Simulation summary

- BaCaPd4Bi4 (I4/mmm): LDA N(E) within ~0.2 eV of EF 0.541 states/eV per atom
- ordered WGe0.5Si0.5O4 (Pmmm, no. 47): LDA (remark: doubtful: it includes the strain energy of another functional's geometry) formation energy -2.27 eV/atom
- ordered Ge1.5Si1.5N4 (Imm2, no. 44), +2.25% axial strain in the [100] direction: PBEsol+D3 (remark: doubtful) directionally averaged hole effective mass (harmonic mean) 0.749 m₀
- ZnInAl (P4mm, no. 99): PBEsol formation energy 0.14 eV/atom
- Na2NiCl4 (I41/amd, no. 141), (001)-plane biaxial strain: +4.5%: PBEsol calculated energy gap 0.00 eV
- ordered Sc0.25Al0.75N (Pm-3m, no. 221), under an applied pressure of 4 GPa: r2SCAN static dielectric constant 31.4; vs observed: Sc0.25Al0.75N (wurtzite, P63mc): static permittivity = 12.5 (film, along c, impedance spectroscopy)
- yttrium orthotantalate (P21, no. 4), (001)-plane biaxial strain: -1%: PBEsol electron effective mass m* 1.46 m₀
- Hf2Zr2N3 (R3m, no. 160), -2.25% biaxial strain in (10-10), no Poisson relaxation: AM05 N(E) within ~0.2 eV of EF 0.559 states/eV per atom
- Li2AuTl (F-43m, no. 216): PET-OMAD-S (machine-learned potential) V/N 17.4 Å^3/atom; vs observed: volume = 17.56 Å³/atom (diffraction)
- CrB-type SrSi (Cmcm): r2SCAN V/N 27.7 Å^3/atom; vs observed: volume = 27.64 Å³/atom (diffraction)
- Ca2PdHgO4 (P4/mmm): PBEsol volumetric mass density 5.567 g/cm3, average distance from each atom to its closest neighbor 2.100 Å, a-axis lattice constant 3.845 Å, c lattice constant 9.102 Å, avg. NN distance at the Ca site (8 neighbors) 2.692 Å
- chalcopyrite copper gallium ditelluride, +0.75% axial strain in the [001] direction: PET-MAD-S 1.6 (machine-learned potential) V/N 27.5 Å^3/atom
- CoCu (P63/mmc, no. 194): PBEsol V/N 10.9 Å^3/atom
- SrIn2Si2 (I4/mmm): PBE bulk modulus 47 GPa
- Al5ZnO8 (F-43m, no. 216): MACE-MPA-0 (machine-learned potential) bulk modulus 206 GPa
- ordered Ga0.5Al0.5N (P3m1, no. 156), -3% biaxial strain in (0001), no Poisson relaxation: SevenNet-0 (machine-learned potential) E_strain 32.06 meV per atom, mean in-plane normal stress in the tension-positive convention -16.32 GPa